Volume: theory against experiment

C12H8O2 (P21/c): calculated: r2SCAN+rVV10 9.23 Å³/atom | lab: 9.69 Å³/atom (100 K, diffraction)
Eu3Cu8Sn4 (P63mc): calculated: r²SCAN 18.88 Å³/atom | lab: 19.27 Å³/atom (293 K, diffraction)
C9H11ClN2O (P-1): calculated: rVV10 9.792 Å³/atom; r2SCAN+D3(BJ) 9.74 Å³/atom; r2SCAN+rVV10 9.66 Å³/atom; PET-OMAD-S+D3(BJ) (machine-learned potential) 9.483 Å³/atom; HSE06+D3 10 Å³/atom | lab: 10.41 Å³/atom (293 K, diffraction)
LaGa2 (P6/mmm): calculated: PBE+rVV10L 23.79 Å³/atom; GGA-PBE 24.26 Å³/atom; RPBE 25.12 Å³/atom; GGA-PBEsol 23.08 Å³/atom; WC 23.17 Å³/atom; LDA 22.56 Å³/atom; HSE 23.98 Å³/atom; OFR2 23.2 Å³/atom | lab: 23.72 Å³/atom (293 K, diffraction); 23.71 Å³/atom (diffraction); 23.79 Å³/atom (diffraction)
La2Ti2SiO9 (C2/m): calculated: SevenNet-l3i5+D3(BJ) (machine-learned potential) 12.49 Å³/atom; HISS 12.3 Å³/atom; MACE-MPA-0 (machine-learned potential) 12.83 Å³/atom; HSE 12.42 Å³/atom; r2SCAN+D3(BJ)-ATM 12.39 Å³/atom; r²SCAN 12.48 Å³/atom; BEEF-vdW 12.94 Å³/atom; GGA-PBEsol 12.28 Å³/atom | lab: 12.42 Å³/atom (diffraction)
Sr4PtO6 (R-3c): calculated: GGA-PBE 15.35 Å³/atom; GGA-PBEsol 14.54 Å³/atom; SevenNet-0 (machine-learned potential) 15.34 Å³/atom; SevenNet-l3i5 (machine-learned potential) 15.33 Å³/atom; r²SCAN 14.86 Å³/atom; r2SCAN+rVV10 14.67 Å³/atom | lab: 14.81 Å³/atom (diffraction); 14.81 Å³/atom (diffraction)
cubic Laves phase Au2Pb: calculated: AM05 20.93 Å³/atom; PET-MAD-S 1.6 (machine-learned potential) 21.84 Å³/atom; GGA-PBE 22.26 Å³/atom; LDA 20.58 Å³/atom; GGA-PBEsol 20.96 Å³/atom; SCAN 21.07 Å³/atom; revPBE 22.89 Å³/atom; r²SCAN 21.71 Å³/atom | lab: 20.75 Å³/atom (diffraction)
LiBO2 (P21/c): calculated: LDA 8.57 Å³/atom; GGA-PBE 9.88 Å³/atom; r²SCAN 9.21 Å³/atom; rVV10 9.32 Å³/atom; HSE 9.53 Å³/atom; PBE0 9.54 Å³/atom; r2SCAN+D3 8.92 Å³/atom; vdW-DF3-opt2 9.16 Å³/atom | lab: 9.26 Å³/atom (diffraction)
C6H8FeN8O2S2 (C2/c): calculated: r2SCAN+rVV10 11.12 Å³/atom | lab: 11.49 Å³/atom (120 K, diffraction)
Ru3(CO)6Cl6·8H2O (P-1): calculated: r2SCAN+rVV10 12.34 Å³/atom | lab: 13.11 Å³/atom (diffraction)
Pb4V2O4(Se2O5)(SeO3)4 (Fdd2): calculated: GGA-PBE 16.61 Å³/atom; LDA 14 Å³/atom; LAK 15.68 Å³/atom; HSE 16.12 Å³/atom; rVV10 15.33 Å³/atom; r2SCAN+D4 14.9 Å³/atom; PBE0 16.05 Å³/atom; GGA-PBEsol 15.05 Å³/atom | lab: 15.07 Å³/atom (296 K, diffraction)
monoclinic Rb2MoO4: calculated: GGA-PBEsol 19.85 Å³/atom; GGA-PBE 21.39 Å³/atom; r2SCANh 20.16 Å³/atom; MACE-MPA-0 (machine-learned potential) 21.68 Å³/atom; PET-OMAD-S (machine-learned potential) 20.01 Å³/atom; r2SCAN+rVV10 19.58 Å³/atom; r²SCAN 20.25 Å³/atom | lab: 20.24 Å³/atom (diffraction)